At the DFT-LDA level, NbZr9 in P-6m2 (10 GPa) shows a density of states within about 0.2 eV of the Fermi level of 1.188 states/eV per atom.
At the DFT (PBEsol) level, AgLiH2 in Pmn2_1 shows a calculated smallest direct gap of 1.764 eV.
According to SCAN, Ga2PtFe in P4/mmm (remark: doubtful: it includes the strain energy of another functional's geometry) has a formation energy of -0.28 eV/atom.
According to r2SCAN meta-GGA, K2SrNiN6O12 in Fm-3 (at 1.5 GPa) has a volume of 12.5 Å³/atom. When K2SrNiN6O12 (Fm-3) at ambient pressure is measured, the volume is 13.18 Å³/atom (diffraction).
At the rev-vdW-DF2 level, Ge8SSe7 in Cm (under uniaxial strain of -2.25% in the [010] direction) (remark: doubtful) shows a hole mass (harmonic mean over directions) of 0.415 m_e.
At the DFT (PBE) level, Ca2KRbF6 in Fm-3m (under uniaxial strain of +3% in the [001] direction) shows an energy relative to the unstrained cell of 4.331 meV/atom and a uniaxial stress, positive in tension of 2.461 GPa.
At the DFT-LDA level, rock-salt BiY shows a volume of 29.4 Å³/atom.
According to DFT (PBE), MnRu3O8 in C2/m (biaxial ε∥ = +3%, (001) plane) has a density of states within about 0.4 eV of the Fermi level of 0.595 states/eV per atom, a spin polarisation near the Fermi level of 3.40 %, a largest spin moment on one atom of 2.354 μB, an energy relative to the unstrained cell of 16.02 meV/atom and a mean in-plane stress, positive in tension of 8.374 GPa.
At the optB88-vdW level, TaGe in F-43m shows a density of states within about 0.2 eV of the Fermi level of 0.823 states/eV per atom and a mean Fermi velocity of 3.797 10⁵ m/s.
According to vdW-DF-cx, MoW3Te8 in P-6m2 has a calculated smallest direct gap of 0.885 eV.
According to r2SCAN meta-GGA, a sheet of Bi2InSbS6 has a hole mass (harmonic mean over directions) of 0.872 m_e.
At the PET-MAD-S 1.6 (machine-learned potential) level, CdGaCu in Pmmm (-2.25% (001) biaxial strain, out-of-plane dimension fixed) shows an energy relative to the unstrained cell of 13.07 meV/atom and a mean in-plane stress, positive in tension of -5.526 GPa.
According to LAK, Pb2MgSr2O7 in P-42_1m has an electron effective mass of 0.41 m_e.
At the DFT (PBE) level, MoTa in Pm-3m shows a volume of 16.9 Å³/atom.
At the DFT (PBE) level, InSc3N4 in P-43m (+1% (111) biaxial strain, out-of-plane dimension fixed) shows a calculated band gap of 2.08 eV.
According to DFT (PBEsol), a sheet of Sb4Se5S (+1.6% uniaxial strain in its plane, at right angles to a shortest lattice vector) has a transverse strain in the plane of -0.193 %.